First-principles data

formula & space group & case & experiment & functional & result \\
\hline
SrHBr & P4/nmm & neutral Br vacancy, 24-atom cell & - & r2SCAN & avg. 1NN radial relaxation around the defect (+ outward, − inward) 0.001 Å; displacement d$_{max}$ of the most displaced host atom 0.074 Å \\
cubic barium zirconate & - & N at the O position (NO), 16.7% N doping & undoped BaZrO3 (cubic perovskite, Pm-3m): band gap = 4.74 eV (UV-visible transmittance) & vdW-DF2 & computed largest energy gap near the Fermi level 1.717 eV \\
SSeSn & Imma & (110) facet, slab thickness = 8.0 Å & - & HSE06@PBE & electron affinity 4.88 eV \\
BiNaO$_{6}$Zr$_{2}$ & C2/m & - & - & SevenNet-l3i5 (machine-learned potential) & ΔE$_{f}$ -2.46 eV atom⁻¹ \\